With GGA-PBE, we obtain for In4AsP3 in P-43m, cubic a volume of 27.2 Å³ per atom.
With GGA-PBE, we obtain for NiAl4 intermetallic in R-3m, rhombohedral a volume of 14.9 Å³ per atom.
With MACE-MPA-0 (machine-learned potential), we obtain for CuZnSTe in R3m, rhombohedral a volume of 23.1 Å³ per atom.
In experiments on Tl3AsSe3 (R3m), the volume is 28.50 Å³/atom (diffraction). Calculations on thallium arsenic selenide in R3m, rhombohedral with GGA-PBE yield a volume of 31.8 Å³ per atom.
With PET-OMat-S (machine-learned potential), we obtain for molybdenum chromium oxide (MoCrO4) in Cmmm, orthorhombic (remark: not the ground state; doubtful: it relaxed to a cell whose proportions differ from the given one's by over 8%) a volume of 11.0 Å³ per atom.
With PET-OMat-S (machine-learned potential), we obtain for Cs4Sb3AsP2 in Cm, monoclinic a volume of 45.8 Å³ per atom.
Calculations on Mg4H2O5 in P-3m1, trigonal with PBE+D3(BJ) yield a volume of 8.5 Å³ per atom.
Calculations on BiSb3Se2Te4 in Cm, monoclinic with MACE-MPA-0+D3(BJ) (machine-learned potential) yield a volume of 30.5 Å³ per atom.
Calculations on W3Au in Fm-3m with PET-OMat-S (machine-learned potential) yield a volume of 16.6 Å³ per atom.
With PET-OMat-S (machine-learned potential), we obtain for RuCoNiAl6 intermetallic in P3m1, trigonal a volume of 15.7 Å³ per atom.
Calculations on SiGeN2O in Cc, monoclinic with GGA-PBE yield a volume of 13.2 Å³ per atom.
With GGA-PBE, we obtain for K3Cl2Br in Immm, orthorhombic a volume of 34.1 Å³ per atom.
Experimentally, Ag (Fm-3m) has a volume of 16.87 Å³/atom (diffraction). Calculations on Ag in Fm-3m with DFT-LDA yield a volume of 16.0 Å³ per atom.
Experimentally, HfGeTe4 (Cmc21) has a volume of 29.03 Å³/atom (290 K, diffraction). Calculations on HfGeTe4 in Cmc2_1, orthorhombic with PBE+D3(BJ) yield a volume of 28.0 Å³ per atom.
Experiment gives AgTcO4 (I41/a) a volume of 13.84 Å³/atom (100 K, diffraction). With DFT-LDA, we obtain for silver pertechnetate in I4_1/a, tetragonal a volume of 12.2 Å³ per atom.
Calculations on Y4Hf3SnO14 in R-3m with GGA-PBEsol yield a volume of 12.8 Å³ per atom.
As measured, LiTi2O4 (Fd-3m) has a volume of 10.55 Å³/atom (diffraction). With GGA-PBE, we obtain for LiTi2O4 spinel a volume of 10.8 Å³ per atom.
In the lab, SrHg (Pm-3m) shows a volume of 30.16 Å³/atom (diffraction). With SevenNet-l3i5 (machine-learned potential), we obtain for SrHg in R-3m a volume of 32.5 Å³ per atom.
With MACE-MPA-0+D3(BJ) (machine-learned potential), we obtain for aluminum gallium oxide (AlGa3O6) in Pm, monoclinic a volume of 10.1 Å³ per atom.
As measured, NbN (Fm-3m) has a volume of 10.57 Å³/atom (diffraction). Calculations on δ-niobium nitride with rVV10 yield a volume of 11.3 Å³ per atom.
Calculations on V6CoNi intermetallic in Pm-3, cubic with AM05 yield a volume of 12.2 Å³ per atom.
Calculations on Cd3TeSSe in Cm, monoclinic with Stillinger-Weber (force field) yield a volume of 28.6 Å³ per atom.
Calculations on Ba3Mg2ZnB3O9F3 in R3 with GGA-PBE yield a volume of 14.0 Å³ per atom.
With GGA-PBEsol, we obtain for indium aluminum arsenide (In2Al3As5) in I-4m2, tetragonal a volume of 24.9 Å³ per atom.
Calculations on hafnium zirconium titanium oxide (HfZrTi2O8) in C222, orthorhombic with DFT-LDA yield a volume of 12.4 Å³ per atom.
In the lab, Ni2MnSn (Fm-3m) shows a volume of 13.91 Å³/atom (diffraction). With GGA-PBE, we obtain for Heusler Ni2MnSn in Fm-3m, cubic a volume of 13.9 Å³ per atom.
In the lab, PbI2 (R-3m) shows a volume of 41.84 Å³/atom (diffraction). Calculations on 6R-PbI2 in R-3m with DFT-LDA yield a volume of 39.4 Å³ per atom.
With PBE+D3(BJ), we obtain for Bi2Sb2S3Se3 in P1 a volume of 25.9 Å³ per atom.
Calculations on manganese vanadium oxide (MnVO3) in R3c, rhombohedral with r²SCAN yield a volume of 10.2 Å³ per atom.
Calculations on Cs2AgBiBr6 in P4/mmm with PET-OMAD-S (machine-learned potential) yield a volume of 36.3 Å³ per atom.
In experiments on VO2 (P42/mnm), the volume is 9.77 Å³/atom (diffraction). Calculations on rutile VO2 in P42/mnm with GGA-PBE yield a volume of 10.0 Å³ per atom.
Experimentally, Ni2TlSe2 (I4/mmm) has a volume of 20.04 Å³/atom (diffraction). With GGA-PBEsol, we obtain for nickel thallium selenide (Ni2TlSe2) in I4/mmm, tetragonal a volume of 19.1 Å³ per atom.